L12 CrPt3 in Pm-3m / optB88-vdW / average volume per atom: 15.0 Å^3/atom [lab value: volume = 14.52 Å³/atom (diffraction)]
ScAlRh₂ in Fm3̄m, #225 / MS2 / average volume per atom: 14.8 Å^3/atom
Mg₂SnSiN₄ in I4̄, #82 / r²SCAN / average volume per atom: 12.2 Å^3/atom
ScTiPd₄Al₂ in P4/mmm, #123 / r²SCAN / average volume per atom: 15.5 Å^3/atom
K₂Li₂SeTe in P4mm, #99 / HSE / average volume per atom: 27.2 Å^3/atom
In₄GaP₄As in I4̄m2, #119, pressure: 2 GPa / PET-OMat-S (machine-learned potential) / average volume per atom: 25.0 Å^3/atom
GaMoO4F in P4/nmm / HSE / average volume per atom: 13.1 Å^3/atom
Co₂Ga₃ in P3̄m1, #164 / HSE / average volume per atom: 13.3 Å^3/atom
Li₂BaS₂ in I4/mmm, #139 / GGA-PBEsol / average volume per atom: 19.7 Å^3/atom
SiCN₂ in Pmn2₁, #31, +2% biaxial strain parallel to (001) / r²SCAN / average volume per atom: 9.1 Å^3/atom
Sc₃HfSb₂C₂ in P3m1, #156 / mBEEF / average volume per atom: 17.6 Å^3/atom
LiNbO3-type ZnTiO₃ in R3c, #161 / MACE-MPA-0 (machine-learned potential) / average volume per atom: 10.7 Å^3/atom
PdSnF₆ in R3̄m, #166 / r²SCAN / average volume per atom: 13.1 Å^3/atom
Cs₂AuCl in Cmcm, #63, +1.2% biaxial strain parallel to (001) / PET-OMat-S+D3(BJ) (machine-learned potential) / average volume per atom: 41.8 Å^3/atom
Cd₂Si₂Bi₃Sb in C2, #5 / r²SCAN / average volume per atom: 32.7 Å^3/atom
GeBiSe₃ in R3̄, #148 / r²SCAN+D3(BJ) / average volume per atom: 27.8 Å^3/atom
wurtzite Si₀.₅Ge₀.₅ in P6₃mc, #186 / HSE / average volume per atom: 21.4 Å^3/atom
CsRbNa₄Cu₂S₄ in Cmmm, #65 / LDA / average volume per atom: 25.6 Å^3/atom
Ca₂In₃GaTe₈ in Pm, #6, +2.4% biaxial strain parallel to (010) / optPBE-vdW / average volume per atom: 35.9 Å^3/atom
chalcopyrite CuInS₂ in I4̄2d, #122 / LDA / average volume per atom: 20.1 Å^3/atom [lab value: volume = 21.04 Å³/atom (diffraction)]
Cu₂HgGeS₂Te₂ in C2, #5 / GGA-PBEsol / average volume per atom: 23.4 Å^3/atom
In₃Ga₂As₂Sb₃ in R3m, #160 / HSE / average volume per atom: 29.9 Å^3/atom
SiBr₃ in R3̄, #148, pressure: 4 GPa / r²SCAN+D3(BJ) / average volume per atom: 26.9 Å^3/atom [lab value: SiBr3 (C2/m) at ambient pressure: volume = 33.76 Å³/atom (173 K, diffraction)]
B2 VRu in Pm-3m / LDA / average volume per atom: 12.8 Å^3/atom [lab value: volume = 13.50 Å³/atom (diffraction)]